compound & symmetry & case & experiment & functional & result \\
\hline
monoclinic YSi$_{5}$ & P2/m & - & - & r2SCAN & mass density 3.10 g cm⁻³; energy relative to competing phases 46 meV atom⁻¹; cohesive energy 4.85 eV atom⁻¹; density of states at the Fermi level 0.16 per eV per atom \\
monoclinic LiCrB$_{2}$O$_{4}$(OH)$_{2}$ & C2/c & - & - & r²SCAN+U & mass density 3.46 g cm⁻³; energy relative to competing phases 62 meV atom⁻¹ \\
monoclinic Cu$_{3}$TaO$_{4}$ & C2/c & - & - & r2SCAN & mass density 6.96 g cm⁻³; energy relative to competing phases 43 meV atom⁻¹; cohesive energy 5.47 eV atom⁻¹ \\
trigonal Ni$_{3}$SnO$_{5}$ & P-31m & - & - & r²SCAN+U+rVV10 & mass density 5.05 g cm⁻³; energy relative to competing phases 302 meV atom⁻¹ \\
tetragonal YMnGa & P4/nmm & - & - & r2SCAN & mass density 5.69 g cm⁻³; energy relative to competing phases -7 meV atom⁻¹; cohesive energy 3.91 eV atom⁻¹; density of states at the Fermi level 0.46 per eV per atom \\
rhombohedral MgAl$_{2}$SbAsSe$_{4}$ & R-3m & - & - & vdW-DF3-opt2 & mass density 4.33 g cm⁻³; energy relative to competing phases 38 meV atom⁻¹ \\
TiGeO3 & R-3 & - & - & r2SCAN & mass density 3.83 g cm⁻³; energy relative to competing phases 95 meV atom⁻¹; cohesive energy 5.86 eV atom⁻¹ \\
zinc-blende boron phosphide & - & - & density 2.9 g/cm³ (cubic, 298 K), cohesive energy 5.14 eV per atom (with the zero-point energy taken out) & r2SCAN & mass density 2.97 g cm⁻³; energy relative to competing phases -294 meV atom⁻¹; cohesive energy 5.27 eV atom⁻¹ \\
Al2C & P21/c & - & - & r2SCAN & mass density 2.84 g cm⁻³; energy relative to competing phases 57 meV atom⁻¹; cohesive energy 5.05 eV atom⁻¹; density of states at the Fermi level 0.10 per eV per atom \\
tetragonal In$_{3}$WN$_{5}$ & I-42d & - & - & r2SCAN & mass density 6.84 g cm⁻³; energy relative to competing phases 121 meV atom⁻¹; cohesive energy 4.45 eV atom⁻¹ \\
hexagonal Laves phase zirconium dialuminide & - & - & density 4.56 g/cm³ (C14, MgZn2 type Laves phase, calculated from X-ray cell) & PBEsol & mass density 4.64 g cm⁻³; density of states at the Fermi level 0.36 per eV per atom \\
Ag₂CuSbO₄ & P1̄, no. 2 & - & - & r²SCAN+rVV10 & mass density 7.13 g cm⁻³; energy relative to competing phases 110 meV atom⁻¹; cohesive energy 3.92 eV atom⁻¹; density of states at the Fermi level 0.17 per eV per atom \\
trigonal GaSi & P-3m1 & - & - & r2SCAN & mass density 3.72 g cm⁻³; energy relative to competing phases 285 meV atom⁻¹; cohesive energy 3.47 eV atom⁻¹; density of states at the Fermi level 0.27 per eV per atom \\
triclinic diiron nitride & P-1 & - & Fe2N (phase not stated): density 7.08 g/cm³ (X-ray density) & r2SCAN & mass density 6.81 g cm⁻³; energy relative to competing phases 88 meV atom⁻¹; cohesive energy 4.73 eV atom⁻¹; density of states at the Fermi level 0.47 per eV per atom \\
MgB2C4 & C2/c & - & - & r2SCAN & mass density 2.32 g cm⁻³; energy relative to competing phases 42 meV atom⁻¹; cohesive energy 6.48 eV atom⁻¹ \\
cubic Ag$_{2}$Hg$_{3}$Se$_{4}$ & P-43m & - & - & r²SCAN+rVV10 & mass density 7.86 g cm⁻³; energy relative to competing phases 88 meV atom⁻¹; cohesive energy 2.27 eV atom⁻¹; density of states at the Fermi level 0.01 per eV per atom \\
triclinic CaBi$_{2}$SiO$_{6}$ & P-1 & - & - & r2SCAN & mass density 6.40 g cm⁻³; energy relative to competing phases 23 meV atom⁻¹; cohesive energy 5.10 eV atom⁻¹ \\
monoclinic Ga$_{2}$Ge$_{3}$Bi$_{5}$ & P2$_{1}$/m & - & - & r²SCAN+rVV10 & mass density 7.85 g cm⁻³; energy relative to competing phases 66 meV atom⁻¹; cohesive energy 3.03 eV atom⁻¹; density of states at the Fermi level 0.20 per eV per atom \\
monoclinic NaCaGd$_{2}$Y$_{3}$O$_{5}$Br$_{2}$Cl$_{4}$ & Cm & - & - & r2SCAN & mass density 3.96 g cm⁻³; energy relative to competing phases 90 meV atom⁻¹; cohesive energy 5.49 eV atom⁻¹ \\
orthorhombic MnSnVO$_{6}$ & Pbcn & - & - & r²SCAN+U+rVV10 & mass density 5.59 g cm⁻³; energy relative to competing phases 29 meV atom⁻¹ \\
trigonal Sc$_{3}$NbN$_{4}$ & P-3m1 & - & - & r2SCAN & mass density 5.33 g cm⁻³; energy relative to competing phases 9 meV atom⁻¹; cohesive energy 6.73 eV atom⁻¹; density of states at the Fermi level 0.02 per eV per atom \\
tetragonal strontium thioaluminate & I-4 & - & - & r2SCAN & mass density 2.63 g cm⁻³; cohesive energy 4.61 eV atom⁻¹ \\
CsInTe2 & I4/mcm & - & - & r²SCAN+rVV10 & mass density 5.38 g cm⁻³; energy relative to competing phases -71 meV atom⁻¹; cohesive energy 3.03 eV atom⁻¹ \\
YZn3GaBi4 & P3m1 & - & - & r²SCAN+rVV10 & mass density 7.69 g cm⁻³; energy relative to competing phases 167 meV atom⁻¹; cohesive energy 2.63 eV atom⁻¹; density of states at the Fermi level 0.14 per eV per atom \\
triclinic InGe & P-1 & - & - & r2SCAN & mass density 6.12 g cm⁻³; cohesive energy 3.12 eV atom⁻¹; density of states at the Fermi level 0.20 per eV per atom \\
cubic La$_{3}$Os$_{3}$O$_{11}$ & Pn-3 & - & - & r2SCAN & mass density 9.19 g cm⁻³; energy relative to competing phases 34 meV atom⁻¹; cohesive energy 6.29 eV atom⁻¹; density of states at the Fermi level 0.08 per eV per atom \\
monoclinic NbMoO$_{2}$ & Pm & - & - & r2SCAN & mass density 7.03 g cm⁻³; energy relative to competing phases 252 meV atom⁻¹; cohesive energy 6.28 eV atom⁻¹; density of states at the Fermi level 0.45 per eV per atom \\
rhombohedral FeCr$_{3}$O$_{6}$ & R3 & - & - & r²SCAN+U & mass density 5.19 g cm⁻³; energy relative to competing phases 10 meV atom⁻¹ \\
monoclinic KNbMoO$_{6}$ & Cc & - & - & r²SCAN+rVV10 & mass density 3.80 g cm⁻³; energy relative to competing phases 19 meV atom⁻¹; cohesive energy 5.91 eV atom⁻¹ \\
tetragonal ordered Ga$_{0.625}$Al$_{0.375}$As & P-4 & - & - & r2SCAN & mass density 4.68 g cm⁻³; energy relative to competing phases 3 meV atom⁻¹; cohesive energy 3.51 eV atom⁻¹ \\
orthorhombic MgAl$_{2}$TeSe$_{3}$ & Pnma & - & - & r²SCAN+rVV10 & mass density 4.40 g cm⁻³; energy relative to competing phases 40 meV atom⁻¹; cohesive energy 3.84 eV atom⁻¹ \\
Hf2GeO6 & P21/c & no spin & - & r2SCAN & mass density 9.00 g cm⁻³; cohesive energy 6.85 eV atom⁻¹ \\